Simulation summary

The (101) surface of CoNiSi4 (P4/mmm) (6.2 Å film) was studied in PBE, where its E_vac − EF equals 4.99 eV.
A (100)-oriented surface of Ni₂CuSn (Ama2) (slab thickness = 6.4 Å) was studied in PBE, where its E_vac − EF equals 4.43 eV.
Within PBE, a (100)-oriented surface of ordered PtGe₀.₅Si₀.₅ (Pmn2₁) (slab thickness = 5.4 Å) is found to have an E_vac − EF of 4.67 eV.
A (11-20)-oriented surface of ordered PbS₀.₅Se₀.₅ (R-3m) (slab thickness = 6.5 Å) was studied in LAK, where its E_vac − EF equals 4.43 eV.
Within SCAN, a (010)-oriented surface of Y₂Sc₂AlPN₄ (Imm2) (slab thickness = 9.1 Å) is found to have an E_vac − EF of 2.45 eV.
Within r²SCAN, a (10-10)-oriented surface of W₂Ni₃Si (P6₃/mmc) (slab thickness = 8.2 Å) is found to have an E_vac − EF of 4.78 eV.
A freestanding sheet of FeI₂ (P-3m1) (4 layers thick) was studied in rev-vdW-DF2, where its E_vac − EF equals 5.15 eV.
Within PBE, the (001) surface of Hf2Ti3N5 (Immm) (22.9 Å film) is found to have an E_vac − EF of 2.94 eV.
A (110)-oriented surface of ordered Zr₀.₅Ti₀.₅N (P4/mmm) (slab thickness = 6.6 Å) was studied in vdW-DF, where its E_vac − EF equals 2.24 eV.
Within PBE, a freestanding sheet of VCrCl₆ is found to have an E_vac − EF of 5.82 eV.
Within PBE, a (010)-oriented surface of PtNiGe₂ (Pmc2₁) (slab thickness = 17.9 Å) is found to have an E_vac − EF of 4.68 eV.
A (111)-cut slab of W (approximately 7 Å thick, with Au on the outermost W sites) was studied in LDA, where its E_vac − EF equals 5.12 eV.
Within PBEsol, a (111)-oriented surface of fluorite-type PtAl₂ (Fm-3m) (slab thickness = 13.6 Å) is found to have an E_vac − EF of 4.23 eV.
Within PBE, a (100)-oriented surface of MoGeSi (I4mm) (slab thickness = 8.2 Å) is found to have an E_vac − EF of 4.71 eV.
A sheet of TaS2 (R-3m) (1 layer) was studied in optB88-vdW, where its E_vac − EF equals 5.20 eV. When TaS2 (P63/mmc) is measured, the work function is 5.6 eV.
A (11-20)-oriented surface of SnC (P3m1) (slab thickness = 5.3 Å) was studied in LDA, where its E_vac − EF equals 4.60 eV.
A (100)-oriented surface of YRu₂Si₂ (I4/mmm) (slab thickness = 4.1 Å) was studied in PBEsol, where its E_vac − EF equals 4.41 eV.
Within PW91, a (11-20)-oriented surface of Zr₂NC (R-3m) (slab thickness = 9.8 Å) is found to have an E_vac − EF of 2.69 eV.
Within PBEsol, the (100) surface of FeCoPt (Imm2) (3.9 Å film) is found to have an E_vac − EF of 4.79 eV.
A (10-10)-oriented surface of NiZnSn₂ (P-3m1) (slab thickness = 14.4 Å) was studied in PBEsol, where its E_vac − EF equals 4.39 eV.
Within PBEsol, the (11-20) surface of TaWN2 (P3m1) (7.6 Å film) is found to have an E_vac − EF of 3.73 eV.
Within PBE, a (11-20)-cut slab of ordered InP₀.₅As₀.₅ (approx. thickness: 10 Å, orientation: {110} (parent cubic basis)) is found to have an E_vac − EF of 4.50 eV.
Within HSE06, a (100)-cut slab of BaMgGe (approximately 12 Å thick, with In on the outermost Mg sites) (remark: doubtful: this k-mesh is coarse for a metal) is found to have an E_vac − EF of 3.29 eV.
Within PBE, a (110)-oriented surface of CoAu (P4/mmm) (slab thickness = 9.8 Å) is found to have an E_vac − EF of 4.83 eV.
A (001)-oriented surface of Cu₂Ni₃Sn₂ (C2/m) (slab thickness = 9.7 Å) was studied in PBE, where its E_vac − EF equals 4.24 eV.
Within r²SCAN, a (001)-oriented surface of Na (Pm-3n) (slab thickness = 14.1 Å) is found to have an E_vac − EF of 2.60 eV. When Na (bcc, Im-3m) is measured, the work function is 2.75 eV.
Within PBE, a (110)-oriented surface of TiPtSi (F-43m) (slab thickness = 6.3 Å) is found to have an E_vac − EF of 4.15 eV.
A (001)-oriented surface of rock salt HfC (slab thickness = 11.6 Å) was studied in RPBE, where its E_vac − EF equals 3.74 eV. Experimentally, HfC (Fm-3m) has a work function of 3.3 eV (approximate value).
A (10-10)-oriented surface of WN (P6₃mc) (slab thickness = 10.1 Å) was studied in rev-vdW-DF2, where its E_vac − EF equals 5.16 eV. In the lab, WN (phase not stated) shows a work function of 5 eV (capacitor top electrode material).
A (001)-oriented surface of GaNbSi₂ (P2₁) (slab thickness = 10.0 Å) was studied in PBEsol, where its E_vac − EF equals 4.41 eV.
Within LDA, the (11-20) surface of VBC (P-6m2) (4.1 Å film) is found to have an E_vac − EF of 5.47 eV.
A (010)-oriented surface of beta-TaNO (slab thickness = 7.5 Å) was studied in AM05 (remark: doubtful), where its E_vac − EF equals 3.18 eV.